Simulation summary

Task: estimate the HSE result for Fe_{Ti} in monoclinic MgLu₂TiO₆ [P2₁/c] (substitution level 1/4).
Answer: computed HOMO-LUMO gap 2.239 eV, net spin magnetic moment per cell 4 μ_B and largest single-site spin moment (m_max) 3.409 μ_B

Task: estimate the r²SCAN result for rhombohedral MgTiN₂(11-20) surface [R-3m] (film 7.5 angstroms in thickness).
Answer: surface energy γ 2.75 J/m²

Q: What does HSE give for LaO2 [C2/m]?
A: The mean atomic volume is 15.4 Å³/atom.

Q: What does MACE-MPA-0 (machine-learned potential) give for monoclinic La₂ZnSi [P2₁/m]?
A: The formation energy per atom is -0.52 eV/atom.

Q: What does HSE give for AgPSe [Pnma] (remark: doubtful: it includes the strain energy of another functional's geometry)?
A: The formation energy per atom is -0.10 eV/atom.

Task: estimate the TM result for Li_{In} in tetragonal indium [I4/mmm] (substitution level 1/32).
Answer: density of electronic states g(E) within roughly 0.4 eV on either side of the Fermi level 0.434 states/eV per atom

Task: estimate the GGA-PBEsol result for tetragonal LiAg₃Cl₄ [I-42m].
Answer: mean atomic volume 24.0 Å³/atom

Task: estimate the PBEsol+DMFT result for the (110) surface of NiVO4 [C2/c] (4.5 Å film).
Answer: largest persistent d-electron local moment in the paramagnet 0.921 μ_B and instantaneous d-shell moment (maximum over sites) 1.434 μ_B

Q: What does r2SCAN+SOC give for the (11-20) surface of BaMgAuAg [R3m] (9.5 Å film)?
A: The workfunction is 3.14 eV.

Q: What does HSE give for trigonal V₃CrAl₂C₂(11-20) surface [P3m1] (film 7.2 angstroms in thickness) (remark: doubtful: it includes the strain energy of another functional's geometry)?
A: The surface energy γ is 3.01 J/m².

Task: estimate the PET-OMat-S+D3(BJ) (machine-learned potential) result for orthorhombic MgHgZnS₃ [Imm2].
Answer: Hill-averaged shear modulus GH 20.01 GPa, VRH-averaged elastic modulus E 54.29 GPa, polycrystalline Poisson's ratio ν (Hill average) 0.356, longitudinal sound velocity vl (polycrystalline) 4.334 km s⁻¹, S-wave velocity of the polycrystalline material 2.048 km s⁻¹ and θD from elastic constants 243.3 K

Q: What does BLYP give for a (101)-oriented slab of Y₃Rh₂Sn (about 10 Å thick, orientation given in the ordered crystal's axes, with iridium in place of the outermost rhodium)?
A: The workfunction is 2.43 eV.

Q: What does vdW-DF3-opt2 give for Sb_{Cd} in cubic caesium cadmium chloride (substitution level 1/8)?
A: The computed widest band gap in the vicinity of the Fermi level is 2.200 eV and the computed HOMO-LUMO gap is 0.000 eV.
Experimentally, undoped CsCdCl3 (P63/mmc) has an optical gap of 4.75 eV (optical absorption).

Task: estimate the PET-OMat-S (machine-learned potential) result for Pt_{Pd} (next to 4 Cu, 5 Pd and 3 Y) in orthorhombic Y₂Pd₅Cu₅ [Pmmm] (substitution level 1/10).
Answer: substitution energy -0.29 eV

Task: estimate the HSEsol result for a neutral Cu vacancy in AgCu2Cl4 [P-42m] (28-atom cell).
Answer: net spin magnetic moment per cell 5 μ_B

Task: estimate the GGA-PBEsol result for orthorhombic Hf₂CrN₃ [Immm].
Answer: mean atomic volume 10.6 Å³/atom

Task: estimate the r²SCAN result for SnGeSi14 [R3m].
Answer: computed HOMO-LUMO gap 0.000 eV

Task: estimate the r2SCAN+D3(BJ)-ATM+SOC result for a two-dimensional crystal of orthorhombic YSI [Pmmn] (2 layers thick) (remark: doubtful).
Answer: conduction-band effective mass 0.59 mₑ

Q: What does HSE give for monoclinic InGa₂P₂Sb(010) surface [Cm] (film 6.2 angstroms in thickness)?
A: The computed band gap Eg is 0.96 eV.

Q: What does optB88-vdW give for triclinic Ba₂Se₃(010) surface [P-1] (film 4.9 angstroms in thickness) (remark: doubtful: it includes the strain energy of another functional's geometry)?
A: The surface energy γ is 0.60 J/m².

Task: estimate the r2SCAN+D3(BJ) result for Lu substituting for Sb (site 1 of 3) in delta-Sb2Te (1 in 24).
Answer: substitution energy -1.39 eV

Q: What does r²SCAN give for In_{Ca} in a sheet of CaTlBr₃ (substitution level 1/6)?
A: The VBM depth below vacuum is 4.75 eV.

Task: estimate the PET-MAD-S 1.6 (machine-learned potential) result for Nᵢ (q = 0) in tetragonal MgTa₂Pd₉ [P4/mmm] (24-atom cell, μi = μi(pure element)).
Answer: ΔEf 0.66 eV

Q: What does GGA-PBEsol give for a substitutional vanadium dopant in cubic iron [Fm-3m] (substitution level 1/27) (remark: doubtful: the cells may be in different spin or electronic states, so their differences needn't come from the stated change)?
A: The net spin magnetic moment per cell is 4.384 μ_B.

Task: estimate the GGA-PBEsol result for V_{As} (q = 0) in tetragonal InGa₂AlAs₄ [I-42m] (32-atom supercell) (remark: doubtful).
Answer: net spin magnetic moment per cell 0.398 μ_B and largest single-site spin moment (m_max) 0.039 μ_B

Task: estimate the HSE result for orthorhombic TaNb₂MoW₁₂ [Fmmm] (remark: doubtful: it includes the strain energy of another functional's geometry).
Answer: mixing energy relative to NbMoW₆ and TaNbW₆ in the Pmmm structure -0.223 meV per atom

Q: What does PET-OMat-S (machine-learned potential) give for YAuBi2 [P4/nmm] (remark: without LO-TO splitting)?
A: The ω_max(Γ) is 121 cm⁻¹.

Q: What does PET-OMat-S (machine-learned potential) give for v_{Si} (q = 0) (next to 8 Mo, 1 Nb and 1 V) in monoclinic NbVMo₈Si₆ [C2] (32-atom cell, μi = μi(pure element))?
A: The ΔEf is 3.44 eV.

Task: estimate the BEEF-vdW result for Ru_{Fe} in monoclinic FeCo₂NiB₄ [Pm] (substitution level 1/4) (remark: doubtful: it includes the strain energy of another functional's geometry).
Answer: substitution energy 0.40 eV

Q: What does TPSS give for orthorhombic RbK₂Cl₃(010) surface [Immm] (film 12.7 angstroms in thickness)?
A: The CBM depth below vacuum is 0.91 eV.

Task: estimate the rVV10 result for As_{Bi} (site 2 of 4) in monoclinic GeBi₄S₇ [Cm] (substitution level 1/12).
Answer: substitution energy 0.64 eV

Task: estimate the HSE result for orthorhombic AgCuAu₂Sn₂(010) surface [Cmme] (film 19.9 angstroms in thickness).
Answer: computed band gap Eg 0.00 eV